NaInSe2 [I-42d, tetragonal] by HSE06 hybrid DFT => theoretical minimum direct band gap 2.40 eV, ρ 3.98 g/cm³, signed distance to the hull of all other phases (positive above) -47 meV atom⁻¹
NaLaNb2O7 [I-4m2, tetragonal] by r2SCAN meta-GGA => theoretical minimum direct band gap 2.32 eV
CoS [P6_3mc, hexagonal] by r2SCAN meta-GGA => volume per atom 17.9 A^3/atom; vs experimental value: CoS (P63/mmc): volume 12.66 Å³/atom (diffraction)
Re4CoAl3 [P4/mmm, tetragonal] by r2SCAN meta-GGA => ρ 13.52 g/cm³, signed distance to the hull of all other phases (positive above) 15 meV atom⁻¹, cohesive energy per atom 6.06 eV atom⁻¹, DOS at the Fermi level 0.45 per eV per atom